First-principles data

DFT-LDA predicts that the Fe-Co-Pd compound FeCo3Pd2 (P3m1) (remark: doubtful: it includes the strain energy of another functional's geometry) has a formation energy from the elements of 0.12 eV per atom.
PET-MAD-S 1.6 (machine-learned potential) gives a (10-11) slab of Ta-Nb compound Ta2Nb5 (R-3m) (7.9 Å slab) a surface formation energy of 2.63 J m-2.
GGA-PBEsol gives strontium manganese fluoride (SrMnF6) (R-3m) an a of 7.112 Å, a unit-cell parameter c of 6.742 Å, a mass per unit volume of 4.327 g/cm3, a nearest-neighbor distance averaged over all atoms of 1.917 Å and a mean interatomic distance between strontium and its 12 nearest neighbouring atoms of 2.680 Å. Experimentally, it has a = 7.02, c = 6.78 Å (BaGeF6 type, powder, X-ray diffraction) and a density of 4.43 g/cm³ (BaGeF6 type, powder, X-ray density).
rev-vdW-DF2 gives a (110) slab of Hf4C3N (P4/mmm) (9.2 Å slab) a density of states within about 0.2 eV of the Fermi energy of 0.171 states/eV per atom.
rSCAN predicts that francium lithium sulfide (FrLi3S2) (P-3m1) has a photon energy at which the absorption coefficient reaches 10 μm⁻¹ of 3.840 eV, a spectral reflectance at 589 nm of 8.859 %, a 589 nm refractive index of 1.848, an absorption index k at 589 nm of 0.000, a 193 nm refractive index of 1.661 and an absorption index k at 193 nm of 0.440.
r²SCAN predicts that a (110) slab of tin sulfide (SnS2) (I-42d) (10.1 Å slab) has a surface formation energy of 0.60 J m-2.
r2SCAN+D3(BJ) gives Zr on the Nb site (Zr_Nb) (site 3 of 3) in 4H-NbSe2 (P-6m2) (1 out of 12) a substitution energy E_sub of -0.87 eV.
r2SCAN+rVV10 gives the Mo-Ni compound MoNi2 (I4/mmm) (remark: doubtful: it includes the strain energy of another functional's geometry) a formation energy from the elements of 0.03 eV per atom.
HSEsol gives a two-dimensional crystal of InSbO3 (R-3) (2 ML) a calculated minimum direct band gap of 4.249 eV.
SOGGA predicts that a (110) slab of Nb-W-Mo compound NbW2Mo (Fm-3m) (4.5 Å slab) (remark: doubtful: it includes the strain energy of another functional's geometry) has a surface formation energy of 3.30 J m-2.
AM05 gives Ag on the Au site (Ag_Au) (3-fold site) in yttrium gold silicide (Y3Au4Si4) (Immm) (x_Ag = 12.5%) a density of states within about 0.4 eV of the Fermi energy of 0.385 states/eV per atom.
DFT-LDA predicts that a (100) slab of Al2BAs3 (I-4m2) (5.6 Å slab) (remark: doubtful) has an E_vac − EF of 5.27 eV.
HSE12s predicts that a (10-10) slab of Zr-V-Ir compound Zr2V3Ir (P63/mmc) (4.4 Å slab) has a density of states within about 0.2 eV of the Fermi energy of 0.682 states/eV per atom.
SOGGA gives a (110) slab of iron hafnium fluoride (Fe2HfF8) (I-42m) (7.0 Å slab) (remark: doubtful: it includes the strain energy of another functional's geometry) a surface formation energy of 0.59 J m-2.
HSE12s gives the (110) surface of PbCO2Cl (C2/m) (4.1 Å film) an electron affinity of 3.22 eV.
HSE gives Pb on the Cu site (Pb_Cu) in Cu2HgSiS2Te2 (C2) (1 out of 8) a calculated maximum bandgap in the neighbourhood of the Fermi energy of 0.890 eV and a calculated energy of the lowest unoccupied state relative to the highest occupied state of 0.000 eV.
r²SCAN predicts that a two-dimensional crystal of ThOHCl (R-3m) (1 layer thick) has a hole effective mass (harmonic mean over directions) of 1.572 m_e.
r2SCAN+rVV10 gives a two-dimensional crystal of calcium manganese bromide (Ca2MnBr6) (C2/m) (2 ML) a largest atomic spin magnetic moment of 4.623 Bohr magnetons.
r2SCAN+SOC gives a neutral Ga-site vacancy (V_Ga) (site 2 of 2) in barium gallium antimonide (Ba5Ga2Sb) (Fmmm) (32-atom supercell, referenced to the pure elements) (remark: doubtful: it includes the strain energy of another functional's geometry) a formation energy E_f of 1.37 eV.
r²SCAN gives the Ta-Nb-Mo compound Ta2Nb3Mo (Amm2) a mean interatomic distance between tantalum and its 8 nearest neighbouring atoms of 2.850 Å.
M06-SX gives Ag3PSe4 (I-42m) a photon energy at which the absorption coefficient reaches 10 μm⁻¹ of 2.388 eV, a spectral reflectance at 589 nm of 27.33 %, a 589 nm refractive index of 3.167, an absorption index k at 589 nm of 0.262, a 193 nm refractive index of 2.195 and an absorption index k at 193 nm of 1.230.
r²SCAN gives a (100) slab of Hf-Ga-Al compound HfGaAl (P4/nmm) (9.6 Å slab) a nearest-neighbor distance averaged over all atoms of 2.671 Å, a z_max − z_min of the slab's atomic positions of 8.123 Å and a minimum distance between any two atoms of 2.639 Å.
r2SCAN+SOC predicts that AgNO3 (P21212) has a V/N of 13.2 Å3/atom. Experiment gives AgNO3 (Pbca) a volume of 12.97 Å³/atom (diffraction).
GGA-PBEsol gives Y2Ru3CoSi4 (P-4m2) a density of states within about 0.4 eV of the Fermi energy of 0.491 states/eV per atom.